Crystal, Symmetry, System, Method, Remark, Result, expt.
TiFe2BaO6, "Cm, No. 8", -, r2SCAN+U, -, heat of formation -2.53 eV atom⁻¹, -
FeTa2Te6, C2/m, -, r2SCAN+rVV10, -, magnetic moment per atom 0.00 Bohr magnetons per atom, -
Mn2BaSb2(103), "I4/mmm, No. 139", -, r2SCAN meta-GGA, -, IP 3.94 eV, -
NiO, "P63/mmc, No. 194", -, HSE06 hybrid DFT, -, volume 9.2 Å³/atom, NiO (Fm-3m): volume = 9.12 Å³/atom (diffraction)
RuAg2CO2F6, "P-1, No. 2", -, r2SCANh, the magnetic order is undecided, magnetic moment per atom 0.00 Bohr magnetons per atom, -
Cr2VP3, "P63/mcm, No. 193", "double counting: fixed, bands: pbesol, kelvin: 600", "PBEsol+DMFT at 600 K with a fixed double counting, paramagnetic", -, energy gap from paramagnetic DMFT 0.0 eV; largest long-lived local moment along one axis in paramagnetic DMFT 2.01 μB; largest equal-time local moment along one axis in DMFT 2.68 μB, -
Ir2FeMn3, "Amm2, No. 38", -, r2SCAN meta-GGA, -, mass density 12.36 g cm⁻³; E_coh per atom 5.07 eV atom⁻¹; DOS at the Fermi level 0.516 per eV per atom, -
Zn2Mg3CaP4(01-12), "P-3m1, No. 164", -, r2SCAN meta-GGA, -, IP 4.18 eV, -
cubic CoSe2, "Pa-3, No. 205", -, r2SCAN meta-GGA, -, magnetic moment per atom 0.33 Bohr magnetons per atom, -
AlNiCo3Si3(10-2), "P21, No. 4", without spin polarization, r2SCAN meta-GGA, -, WF 5.03 eV, -
ZnSbCl7, P-1, -, r2SCAN+rVV10, -, mass density 3.05 g cm⁻³; decomposition energy ΔEd (compound minus competing phases) 10 meV/atom; E_coh per atom 2.59 eV atom⁻¹, -
GaP3N6, "P6/mmm, No. 191", -, r2SCAN+rVV10, -, volume 11.3 Å³/atom, -
RuMnTc3V3, "R3m, No. 160", -, r2SCAN+rVV10, -, maximum magnetic moment on an individual atom 3.36 μB; magnetization 0.36 T; Fermi-level spin polarization magnitude 60 %; E(lowest non-FM order) − E(FM) 93 meV per magnetic atom, -
MgCu4O5, "C2/c, No. 15", -, r2SCAN meta-GGA, -, volume 9.9 Å³/atom, -
IrInTe, "P3m1, No. 156", -, r2SCAN+rVV10, -, mass density 10.41 g cm⁻³; decomposition energy ΔEd (compound minus competing phases) 319 meV/atom; E_coh per atom 4.25 eV atom⁻¹; DOS at the Fermi level 0.66 per eV per atom, -
K2Sb2Te3, "R-3m, No. 166", -, rev-vdW-DF2, -, heat of formation -0.28 eV atom⁻¹, -
NbHoO4, "P2/c, No. 13", -, r2SCAN meta-GGA, -, mass density 7.41 g cm⁻³, -
YAlB2O6, "P63/m, No. 176", -, a fit to the RPA's screening (on r2SCAN's bands), -, inverse screening length 1.48 Å⁻¹, -
Ga4Ni3V12N4S, "R3, No. 146", -, r2SCAN meta-GGA, -, B0 229 GPa, -
MoWN4, "P1, No. 1", -, r2SCAN meta-GGA, -, magnetic moment per atom 0.00 Bohr magnetons per atom, -
MoGa2BaS6, "P21, No. 4", -, r2SCAN meta-GGA, -, mass density 3.69 g cm⁻³; decomposition energy ΔEd (compound minus competing phases) 50 meV/atom; E_coh per atom 4.33 eV atom⁻¹, -
TiVO4(NO3), P21/c, -, r2SCAN+rVV10, -, mass density 2.86 g cm⁻³; decomposition energy ΔEd (compound minus competing phases) 28 meV/atom; E_coh per atom 5.41 eV atom⁻¹, -
IrCaO3F, "Pn-3, No. 201", -, r2SCAN meta-GGA, -, maximum magnetic moment on an individual atom 0.43 μB; magnetization 0.00 T; Fermi-level spin polarization magnitude 0.00 %; E(lowest non-FM order) − E(FM) -13 meV per magnetic atom, -
β-NiS, -, -, r2SCAN meta-GGA, -, mass density 5.43 g cm⁻³; decomposition energy ΔEd (compound minus competing phases) 32 meV/atom; E_coh per atom 4.26 eV atom⁻¹; DOS at the Fermi level 0.38 per eV per atom, "density = 5.374 g/cm³ (millerite, from unit cell), cohesive energy = 4.12 eV per atom (millerite)"